Compound  Symmetry  Case  expt.  Functional  Remark  net spin moment [μB per atom]
FeRh$_5$  P2/m  -  -  DFT-PBEsol  -  0.5
1T-VTe2  P-3m1  -1.5% biaxial strain in the (0001) plane  -  HSE12s  -  0.6
Gd3AlC  Pm-3m  -3.6% biaxial strain in the (001) plane  -  DFT-r2SCAN  -  4.2
EuNiGe$_3$  I4mm  -  saturation moment per atom = 1.4 μB (BaNiSn3-type tetragonal, single crystal, in a saturating field, 1.8 K, single-crystal magnetisation)  SCAN+rVV10  -  1.4
HfFe$_4$Pd  F$\bar{4}$3m  [110], [001] shear strain component = +2.25%  -  DFT-r2SCAN  -  1.6
ScMn$_2$Si$_2$  I4/mmm  lattice fixed to that of ErMn$_2$Si$_2$  -  PBEsol+SOC  -  0.7
AgMn$_2$GaTe$_4$  I$\bar{4}$2m  lattice fixed to that of AgZn$_2$GaTe$_4$  -  DFT-PBEsol  -  1.2
L12 Fe$_3$Pt  Pm$\bar{3}$m  +3% isotropic strain within the (111) plane  unstrained Fe3Pt (Cu3Au type, Pm-3m): saturation moment per atom = 2.24 μB (0 K, ordered state)  DFT-r2SCAN  -  2.3
ScTiMn$_4$  F$\bar{4}$3m  biaxially strained by -3% in the (111) plane, cell otherwise fixed  -  mBEEF  doubtful  0.4
ZrVSi$_2$O$_7$  C2  -  -  MS1  -  0.3
CoPt$_5$  P4/mmm  -  -  r²SCAN+rVV10  -  0.6
Gd$_3$CuO$_6$  P$\bar{1}$  -  -  M06-2X  -  2.1
PbRuTeO$_6$  P312  under 5 GPa  -  LAK  -  0.2
Fe$_7$Al$_2$  P$\bar{3}$m1  -  -  rev-vdW-DF2  -  1.7
FeCo4Pd  P2/m  -  -  DFT-PBEsol  -  1.6
RbRuF$_6$  R$\bar{3}$m  -  -  DFT-HSE06  -  0.4
L21 Co$_2$MnTi  -  -  -  DFT (LDA)  -  1.2
La$_6$IrO$_{12}$  R$\bar{3}$  -  -  MGGAC  -  0.2
WPt2Co  Cmmm  -  -  optB88-vdW  -  0.5
FeCoB  Ima2  -  -  DFT-HSE06  -  1.6
Gd$_2$Co$_5$IrPt$_4$  Immm  -  -  DFT-HSE06  doubtful: the cell isn't fully relaxed  2.2
Fe6BGe2  P-62m  -  -  DFT (LDA)  -  1.4
TaVPt$_6$  Cmmm  biaxially strained by +2.4% in the (001) plane, cell otherwise fixed  -  vdW-DF  -  0.1
Fe$_2$CoMn$_2$Ni  P4mm  lattice fixed to that of Fe$_2$CoPt$_2$Ni  -  rVV10  -  2.3
TiCo3Al2  P4/mmm  -  -  PBEsol+SOC  -  0.1
VZn$_2$  P6/mmm  lattice fixed to that of VCu$_2$  -  DFT-HSE06  -  0.9
EuAg$_4$Sb$_2$  R$\bar{3}$m  -  saturation moment per atom = 0.9857 μB (trigonal CaCu4P2-type, single crystal, in a saturating field, 2 K, VSM magnetisation)  LDA+U+SOC  -  1.0
pyrochlore Lu2V2O7  Fd-3m  at 12 GPa  Lu2V2O7 (Fd-3m): net moment = 0.176 μB/atom (at 5 K, by magnetisation measurements, on a polycrystal)  DFT-PBEsol  -  0.2
Mg2TiNbO6  R3  -  -  DFT-r2SCAN  -  0.1
Ti$_4$Co$_2$AlGa$_5$  I4mm  -  -  DFT-r2SCAN  -  0.1
Pb$_2$Fe$_2$OS$_2$F$_2$  I4/mmm  under 6 GPa  -  r²SCAN+rVV10  -  0.9
infinite-layer LaNiO$_2$  -  -2.4% isotropic strain within the (001) plane  -  DFT-HSE06  -  0.2